Simulation summary

1. FeIr6Ru [Cmmm]: PBEsol (remark: not the ground state) energy of mixing from RuIr3 and FeIr3 in the I4/mmm structure 4.925 meV/atom, Poisson's ratio (Hill average) 0.232, longitudinal speed of sound in a polycrystal 5.606 km/s, transverse speed of sound in a polycrystal 3.311 km/s, elastic Debye temperature 457.3 K
2. AsCaGeRu2 [I4mm], -0.5% biaxial strain in the (100) plane: r2SCAN lattice constant c 10.05 Å, density 7.249 g/cm³, mean distance to the nearest neighbour 2.579 Å, shortest distance from Ge to its first shell of neighbours 2.418 Å, longest distance from Ge to its first shell of neighbours 2.669 Å, strain normal to the (100) plane 0.360 %
3. Al2O3 [R3m], -1.2% biaxial strain in the (10-10) plane: HSE06 volume 8.9 Å³/atom [experiment: unstrained Al2O3 (R-3c): volume 8.47 Å³/atom (diffraction)]
4. KN3 [R-3m]: PBEsol (remark: without LO-TO splitting) highest zone-center phonon 2171 cm-1 [experiment: KN3 (I4/mcm): highest zone-centre phonon 2030 cm⁻¹ (powder, IR spectroscopy)]
5. Cs4Na4Po3Te [I4mm]: SCAN+rVV10 calculated band gap 1.91 eV
6. Ag5Pd [P-62m]: r2SCAN+rVV10 calculated band gap 0.00 eV
7. AsCaMn2N [Cmcm]: r2SCAN (remark: not the ground state; doubtful: it relaxed to a cell whose proportions differ from the given one's by over 8%) bulk modulus 80 GPa
8. CaO6Sb2Sn [R3]: MACE-MPA-0 (machine-learned potential) shear modulus (Hill average) 18.92 GPa, Young's modulus (Hill average) 49.36 GPa, elastic constant C11 103.7 GPa, elastic constant C12 54.37 GPa, elastic constant C13 11.38 GPa, elastic constant C33 54.67 GPa
9. Cd6HfO8 [Fm-3m]: r2SCAN+D3(BJ) volume 13.6 Å³/atom
10. C4Fe4LaY3 [I4mm]: r2SCAN (remark: without LO-TO splitting) highest zone-center phonon 568 cm-1
11. F6MoPb [R-3]: SevenNet-0 (machine-learned potential) bulk modulus 8 GPa
12. C5NbRuW3 [P3m1]: PBEsol density of states within about 0.2 eV of the Fermi level 0.277 states/eV per atom, shear modulus (Hill average) 225.5 GPa, Young's modulus (Hill average) 562.3 GPa, elastic constant C11 633.3 GPa, elastic constant C12 236.3 GPa, elastic constant C13 189.9 GPa